| compound | space group | system | experiment | method | calculated smallest valence-to-conduction band gap at the same k-point [eV] |
|---|---|---|---|---|---|
| ordered ZnS0.875Se0.125 | P3m1, #156 | +3% uniaxial strain along [0001], other dimensions held | - | PBE0@PBE | 3.369 |
| Bi2S3 (bismuth sulfide) | R-3m, #166 | +1.5% biaxial strain in the (0001) plane | Bi2S3 (Pnma): smallest direct gap 1.7 eV (electrodeposited film) | vdW-DF-cx | 0.580 |
| CdZnS2 | P-4m2 | - | - | PBE0 | 3.098 |
| Al3BAs4 | P-43m | - | - | GGA-PBE | 1.105 |
| CdMg3Sn2O8 | Imm2, #44 | +2.25% shear strain between [010] and [100] | - | GGA-PBEsol | 2.033 |
| KYZr2O6 | P4/mmm | on the lattice of KLaZr2O6 | - | HSE06@PBE | 4.939 |
| β-quartz germanium dioxide | - | at 4 GPa | GeO2 (rutile, P42/mnm) at ambient pressure: optical gap 5.35 eV (direct-allowed transition) | GGA-PBE | 3.589 |
| PbBrI | R3m, #160 | +2.4% biaxial strain in the (0001) plane | - | HSE06@PBE | 3.092 |
| wurtzstannite CZTS | - | - | - | HSE | 1.283 |
| GeSSe | - | 2D sheet, +1% biaxial strain in its plane | - | GGA-PBE | 0.715 |
| LaGaO3 (lanthanum gallate) | Pm-3m, #221 | - | LaGaO3 (Pnma): band gap 4.4 eV | PW91 | 3.684 |
| ordered Al0.5Ga0.5N | P3m1, #156 | -3% biaxial strain in the (11-20) plane | - | r²SCAN+rVV10 | 3.573 |